Computed values

formula; space group; case; measured; method; cell volume per atom [Å³ per atom]
NaLiI2 (sodium lithium iodide); No. 33; -; -; r2SCAN+rVV10; 37.2
La4N2Se3; No. 15; -; -; r2SCAN+rVV10; 25.2
Cd3CrSe4 (cadmium chromium selenide); No. 111; -; -; r2SCAN meta-GGA; 27.6
Na2SrTa2O7 (sodium strontium tantalum oxide); No. 139; -; -; PBE0; 13.1
ZrVO3(PO4); P-3; -; -; r2SCAN meta-GGA; 17.4
BaHf3S6 (barium hafnium sulfide); No. 12; -; -; DFT (PBEsol); 24.7
Na3LiTi2O6; P3112; -; -; HSE06 hybrid DFT; 10.3
Na3GaP2 (sodium gallium phosphide); No. 72; -; -; r2SCAN meta-GGA; 22.6
bismuth(III) telluride; No. 12; -; Bi2Te3 (R-3m): volume = 33.95 Å³/atom (diffraction); r2SCAN+D4; 35.2
1T-tantalum(IV) sulfide; No. 164; -; TaS2 (Fmm2): volume = 35.06 Å³/atom (diffraction); r2SCAN+rVV10; 19.4
WMoO6 (tungsten molybdenum oxide); No. 4; -; -; r2SCAN+rVV10; 12.7
HfZrGe; I4/mmm; -; -; r2SCAN meta-GGA; 19.7
silver(I) metaphosphate; No. 14; spin-restricted; AgPO3 (P21/c): volume = 13.11 Å³/atom (diffraction); r2SCAN+rVV10; 14.0
ScBC; No. 194; -; -; r2SCAN meta-GGA; 8.9
Mg2TaN3 (magnesium tantalum nitride); No. 36; -; -; r2SCAN meta-GGA; 13.2
Li3CoF5 (lithium cobalt fluoride); No. 143; -; -; r2SCAN+U; 9.3